Simulation summary

HISS gives the yttrium silver gold telluride Y$_2$AgAuTe (space group #187) (3 GPa) a mean atomic volume of 26 Å³ per atom.
r2SCAN+SOC gives the Tl-Cu-Bi compound TlCu$_2$Bi (space group #59) an average DOS within approximately ±0.2 eV of the Fermi level of 0.370 states/eV per atom.
HSE gives Zr$_2$Si$_2$TeSe (space group #99) (biaxial ε$_∥$ = -2%, (110) plane) a calculated E$_g$ of 0.0 eV.
rev-vdW-DF2 gives 3R-molybdenum(IV) sulfide (1 GPa) a mean atomic volume of 17 Å³ per atom. Measurements on MoS2 (R3m) at ambient pressure find a volume of 17.68 Å³/atom (diffraction).